With HSE06@PBE, we obtain for trigonal Se in P3₂21 a computed band gap of 1.0 eV. Experiment gives it a band gap of 1.8 eV (hexagonal selenium, quoted experimental value). Calculations on V₃Ga₃N₈ in P6̄ (-1% (0001) biaxial strain) with GGA-PBEsol (remark: doubtful: the gap is so narrow that the bands may be crossed or inverted) yield a computed band gap of 0.1 eV.